Simulation summary

[HSE06] Al3P2N in P-4m2: formation enthalpy = -0.8 eV per atom
[MACE-MPA-0 (machine-learned potential)] BaMn2PbGe (barium manganese lead germanide) in Cmcm (remark: not the ground state): formation enthalpy = -0.1 eV per atom
[PBEsol] SrCu2Sn2 intermetallic in C2/m, +2% strain along the [001] axis, no transverse cell relaxation: lowest Γ-point phonon frequency excluding acoustic modes (imaginary reported as negative) = 91.59 cm^-1
[PBEsol+DMFT] Fe2IrAl3 intermetallic in P4/mmm: max. long-lived d moment (PM state) = 0.495 Bohr magnetons, instantaneous d-shell moment (maximum over sites) = 1.686 Bohr magnetons, mass enhancement m*/m = 1.607
[HSE06] Ga5PAs2Sb2 in Imm2: theoretical band gap Eg = 1.0 eV
[BEEF-vdW] Cd4SnS5 (cadmium tin sulfide) in Imm2: electron effective mass m* = 0.73 m_0
[r2SCAN] TaCu2 intermetallic in I4/mmm: mean density of states in a window of roughly ±0.4 eV centred on EF = 0.707 states/eV per atom, direction-averaged Drude plasma frequency = 7.215 eV, unscreened plasma energy in the basal plane = 7.723 eV, ωp ∥ c = 6.073 eV, product of resistivity and electron mean free path, averaged over directions = 5.819 10⁻¹⁶ Ω m², ab-plane ρ × λ = 5.086 10⁻¹⁶ Ω m²
[MACE-MPA-0+D3(BJ) (machine-learned potential)] CdAlSbS in R3m: Hill-averaged shear modulus GH = 16.33 GPa, E_Hill = 44.45 GPa, C11 = 72.68 GPa, C12 = 40.02 GPa, C13 = 38.48 GPa, C33 = 105.3 GPa
[PBEsol] Sr2NiCuAs2 (strontium nickel copper arsenide) in P-6m2: bulk modulus K = 71 GPa
[QSGW] 4H-Ge, uniaxial strain ∥ [11-20]: -0.8% (remark: doubtful): theoretical direct band gap = 0.868 eV
[r2SCAN] MgCN2 in R-3m, [11-20]–[1-100] shear strain: +1.5%: theoretical band gap Eg = 4.3 eV
[PBEsol] IrCu8 intermetallic in I4/mmm: cell volume per atom = 12 Å³ per atom
[PBEsol] LaAuIn5 intermetallic in P4/mmm: intrinsic resistivity at 300 K = 21 μΩ-cm
[r2SCAN] HfPtSi (hafnium platinum silicide) in F-43m (remark: without LO-TO splitting): highest Γ-point phonon frequency = 262 cm^-1
[PBEsol] Sb2Te5 in Fdd2: density = 5.403 g/cm³, average distance from each atom to its closest neighbor = 2.881 Å, lattice parameter a = 15.50 Å, b-axis lattice constant = 34.06 Å, lattice parameter c = 4.106 Å, average first-shell bond length around the Te site = 2.903 Å
[PBEsol] La2PdZnAs2O2 in P-4m2: cell volume per atom = 18 Å³ per atom
[HSE06] YRh2NiB (yttrium rhodium nickel boride) in P4/mmm: lowest Γ-point phonon frequency excluding acoustic modes (imaginary reported as negative) = 111.4 cm^-1
[PET-OMat-S (machine-learned potential)] Ni2Cu2Al in I4/mmm, +2% biaxial strain in the (001) plane, other dimensions held (remark: without LO-TO splitting): highest Γ-point phonon frequency = 301 cm^-1
[PBEsol] Ca5TeSe4 in Immm, at 1 gigapascals: static dielectric constant ε0 = 12
[LDA] Sr2LaNbO6 (strontium lanthanum niobium oxide) in C2/m: theoretical direct band gap = 3.389 eV
[LDA] ClF in P21/c, at 4.5 gigapascals (remark: without LO-TO splitting): highest Γ-point phonon frequency = 651 cm^-1
[GW (G0W0 from PBE)] ScSn2NbO6 in Amm2: theoretical band gap Eg = 3.7 eV
[PET-OMat-S (machine-learned potential)] MgYScPt2 intermetallic in I-4m2, under biaxial strain of +1% in the (001) plane: lowest Γ-point phonon frequency excluding acoustic modes (imaginary reported as negative) = 57.86 cm^-1
[BLYP] Y2O3 in P63/mmc: cell volume per atom = 16 Å³ per atom [measured: Y2O3 (Ia-3): volume 14.87 Å³/atom (diffraction)]
[LAK] PdAl4Si (palladium aluminum silicide) in I41/amd: theoretical band gap Eg = 0.0 eV
[PET-OMat-S (machine-learned potential)] K3HCl2 in P-3m1, uniaxial strain ∥ [11-20]: -1.5%: E_strained − E_unstrained = 0.390 meV/atom, σ_uniaxial (tensile > 0) = -0.286 GPa
[PBEsol] Mg2Cd3S4Se in Imm2, +1.5% equibiaxial strain in (001), other strain components zero: theoretical band gap Eg = 1.5 eV
[PBEsol] hcp Cd: C44 = 11.84 GPa, νH = 0.331, longitudinal wave velocity of the polycrystalline aggregate = 3.025 km/s, shear sound speed (polycrystalline) = 1.520 km/s, ΘD (elastic) = 182.9 K [measured: C44 18.5 GPa (hexagonal, single crystal, 293 K, isothermal), Poisson's ratio 0.3 (isotropic), longitudinal speed of sound 2800 m/s (typical value), transverse speed of sound 1500 m/s, or 1.5 km/s (from measured elastic properties), Debye temperature 209 K (calorimetric, low-temperature limit)]
[SevenNet-l3i5 (machine-learned potential)] BaCdPt2Ga in I-4m2: C44 = 19.98 GPa, νH = 0.401, longitudinal wave velocity of the polycrystalline aggregate = 3.054 km/s, shear sound speed (polycrystalline) = 1.239 km/s, ΘD (elastic) = 146.4 K
[MACE-MPA-0 (machine-learned potential)] Al4Ge (aluminum germanide) in I4/m: C44 = 26.70 GPa, νH = 0.367, longitudinal wave velocity of the polycrystalline aggregate = 5.335 km/s, shear sound speed (polycrystalline) = 2.445 km/s, ΘD (elastic) = 320.4 K
[N12] AsTe3 in Pmmm, on the lattice of SbTe3 (remark: without LO-TO splitting): highest Γ-point phonon frequency = 138 cm^-1
[HSE06] PtPbPO6 in P312, cell parameters taken from PtPbAsO6: theoretical band gap Eg = 0.0 eV